Simulation summary

Calculations on FeSBr (Pca21) with r2SCAN+rVV10 yield a volume of 25.2 Å^3/atom.
Calculations on PbSmCa2N (P4/mmm) with PBE yield a volume of 23.9 Å^3/atom.
Calculations on NaZnAs (P4/nmm) with HSEsol yield a volume of 19.9 Å^3/atom.
Calculations on YNiSi2 (Cmcm) with r2SCAN yield a volume of 16.3 Å^3/atom.
Calculations on Fe2B2O5 (P-1) with r2SCAN+U yield a volume of 10.1 Å^3/atom.
In the lab, CuErSi (P63/mmc) shows a volume of 17.96 Å³/atom (diffraction). With PBE, we obtain for CuErSi (P63/mmc) a volume of 18.2 Å^3/atom.
Calculations on TiCoLa2O6 (P21/c) with r2SCAN+U yield a volume of 12.4 Å^3/atom.
Calculations on Li2AgNbO4 (Pmn21) with r2SCAN yield a volume of 12.8 Å^3/atom.
Calculations on Ta3Nb3Sn2 (R-3) with PBE yield a volume of 18.8 Å^3/atom.
With r2SCANh, we obtain for Ac2Mg3P4 (P3m1) a volume of 26.1 Å^3/atom.
With r2SCAN+U, we obtain for In4FeLiO8 (F-43m) a volume of 12.6 Å^3/atom.
Calculations on CaAu2O3 (Pccm) with r2SCAN yield a volume of 14.3 Å^3/atom.
Calculations on Ag2MgLa (Fm-3m) with PBE yield a volume of 24.0 Å^3/atom.
Experiment gives UNBr (P4/nmm) a volume of 20.61 Å³/atom (diffraction). Calculations on UNBr (P4/nmm) with r2SCAN yield a volume of 21.9 Å^3/atom.
Experiment gives MgI2 (P-3m1) a volume of 34.18 Å³/atom (150 K, diffraction). Calculations on MgI2 (Fm-3m) with r2SCAN+rVV10 yield a volume of 34.7 Å^3/atom.
Calculations on Hg2AgRbI6 (P1) with r2SCAN+rVV10 yield a volume of 39.4 Å^3/atom.
Calculations on CoCrAs (P4/nmm) with PBE yield a volume of 13.3 Å^3/atom.
Calculations on Ru3TiB (Pm-3m) with r2SCAN yield a volume of 13.1 Å^3/atom.
Calculations on KBa2ScTe4 (Cmmm) with r2SCAN yield a volume of 39.1 Å^3/atom.
Calculations on Sn2RbCsI6 (P63/mmc) with r2SCAN+rVV10 yield a volume of 45.9 Å^3/atom.
Calculations on CaFeAs2 (P21/m) with r2SCAN yield a volume of 20.1 Å^3/atom.
With r2SCAN+rVV10, we obtain for NiSb3 (Im-3) a volume of 23.9 Å^3/atom.
With r2SCAN+rVV10, we obtain for YTlTe2 (P63/mmc) a volume of 34.3 Å^3/atom.
Calculations on Au4I3Cl (Cmm2) with rev-vdW-DF2 yield a volume of 30.4 Å^3/atom.